Simulation summary

crystal & symmetry & functional & remark & result & lab value \\
\hline
cubic NbMo & Pm-3m, #221 & PBEsol & - & stiffness matrix element C44 66.95 GPa; Poisson's ratio from the Hill-averaged bulk and shear moduli 0.332; polycrystalline longitudinal elastic wave velocity vl 6.005 km/s; polycrystalline shear wave velocity 3.008 km/s; θD from the mean sound velocity 396.5 K & Nb0.5Mo0.5 (alloy, bcc, Im-3m): Debye temperature 380 K (calorimetric) \\
tetragonal InTe & I4/mcm, #140 & PBEsol & - & stiffness matrix element C44 18.53 GPa; Poisson's ratio from the Hill-averaged bulk and shear moduli 0.235; polycrystalline longitudinal elastic wave velocity vl 2.716 km/s; polycrystalline shear wave velocity 1.598 km/s; θD from the mean sound velocity 168.7 K & Debye temperature 169 K (single crystal, calorimetric, T^3 term of the specific heat) \\
rhombohedral Cd₇Se₂Te₅ & R3m, #160 & PET-OMat-S (machine-learned potential) & - & stiffness matrix element C44 11.92 GPa; Poisson's ratio from the Hill-averaged bulk and shear moduli 0.332; polycrystalline longitudinal elastic wave velocity vl 3.177 km/s; polycrystalline shear wave velocity 1.592 km/s; θD from the mean sound velocity 163.4 K & - \\
ZnSiN2 & R3m & PET-OMat-S (machine-learned potential) & - & stiffness matrix element C44 77.27 GPa; Poisson's ratio from the Hill-averaged bulk and shear moduli 0.263; polycrystalline longitudinal elastic wave velocity vl 7.766 km/s; polycrystalline shear wave velocity 4.407 km/s; θD from the mean sound velocity 660.8 K & - \\
tetragonal Zn₂SeTe & P-4m2, #115 & PET-OMat-S (machine-learned potential) & - & stiffness matrix element C44 31.20 GPa; Poisson's ratio from the Hill-averaged bulk and shear moduli 0.290; polycrystalline longitudinal elastic wave velocity vl 3.858 km/s; polycrystalline shear wave velocity 2.099 km/s; θD from the mean sound velocity 233.7 K & - \\
tetragonal In₂PSb & P-4m2, #115 & PBEsol & doubtful & stiffness matrix element C44 30.17 GPa; Poisson's ratio from the Hill-averaged bulk and shear moduli 0.317; hardness (Vickers, empirical estimate) 3.273 GPa; polycrystalline longitudinal elastic wave velocity vl 3.899 km/s; polycrystalline shear wave velocity 2.017 km/s; θD from the mean sound velocity 216.9 K & - \\
trigonal GeSi₃ & P3m1, #156 & GFN1-xTB (tight binding) & - & stiffness matrix element C44 32.01 GPa & - \\
tetragonal TaFePtNi & P4mm, #99 & PET-OMat-S (machine-learned potential) & - & stiffness matrix element C44 115.2 GPa; Poisson's ratio from the Hill-averaged bulk and shear moduli 0.325; polycrystalline longitudinal elastic wave velocity vl 4.521 km/s; polycrystalline shear wave velocity 2.304 km/s; θD from the mean sound velocity 318.0 K & - \\
tetragonal Fe₂CoPd & P4/mmm, #123 & EAM (force field) & - & stiffness matrix element C44 98.71 GPa; Poisson's ratio from the Hill-averaged bulk and shear moduli 0.387; polycrystalline longitudinal elastic wave velocity vl 4.724 km/s; polycrystalline shear wave velocity 2.031 km/s; θD from the mean sound velocity 295.5 K & - \\
trigonal SnSiC₂ & P3m1, #156 & SevenNet-l3i5 (machine-learned potential) & - & stiffness matrix element C44 84.37 GPa & - \\
rhombohedral YIn₂GaO₆ & R3, #146 & MACE-MPA-0+D3(BJ) (machine-learned potential) & - & stiffness matrix element C44 59.35 GPa; Poisson's ratio from the Hill-averaged bulk and shear moduli 0.326; polycrystalline longitudinal elastic wave velocity vl 6.042 km/s; polycrystalline shear wave velocity 3.069 km/s; θD from the mean sound velocity 441.2 K & - \\
rhombohedral SnSi₉ & R3m, #160 & PET-OMAD-S (machine-learned potential) & - & stiffness matrix element C44 33.85 GPa; Poisson's ratio from the Hill-averaged bulk and shear moduli 0.282; hardness (Vickers, empirical estimate) 6.131 GPa; polycrystalline longitudinal elastic wave velocity vl 6.793 km/s; polycrystalline shear wave velocity 3.742 km/s; θD from the mean sound velocity 448.1 K & - \\